Q: What does DFT (PBEsol) give for a La2HgPbSi2(010) slab [#44] (6.8 Å film)?
A: The theoretical bandgap is 0.00 eV.

Task: estimate the r2SCAN meta-GGA result for a film with its surfaces parallel to the (110) planes of MnFePdSi (about 8 Å thick, with Co for the outermost Fe).
Answer: work function φ 4.53 eV

Task: estimate the PBE+D4 result for a N dopant on an O site (N(O)) in ilmenite-type LiAsO3 (1 in 24) (remark: doubtful: it includes the strain energy of another functional's geometry).
Answer: substitution energy 4.33 eV

In experiments on TiO2 (P42/mnm), the volume is 10.38 Å³/atom (diffraction).
Task: estimate the r2SCAN meta-GGA result for TiO2(B) [C2/m].
Answer: volume 11.9 Å³ per atom

Q: What does PET-OMAD-S (machine-learned potential) give for ordered CdTe0.75Se0.25 [#215]?
A: The GH is 13.16 GPa, the modulus of elasticity (Hill average) is 35.84 GPa, the energy of mixing ΔE_mix (reference states: CdTe and CdSe, both in space group F-43m) is 10.43 meV atom⁻¹, the νH is 0.361, the aggregate compressional wave velocity VP is 3.235 km s⁻¹ and the S-wave velocity of the polycrystalline material is 1.508 km s⁻¹.

Q: What does optB88-vdW give for a nanosheet of In3Se2S [#8] (2 layers) (remark: doubtful)?
A: The ionization energy is 5.81 eV.

Q: What does r2SCAN meta-GGA give for PdNiGeSi [#4]?
A: The ΔEf is -0.26 eV atom⁻¹.

Experiment gives C (graphene, P63/mmc) a work function of 4.34 eV (monolayer, film).
Q: What does rev-vdW-DF2 give for a sheet of graphite (C) [P63/mmc] (2 layers) (remark: doubtful)?
A: The work function φ is 4.45 eV.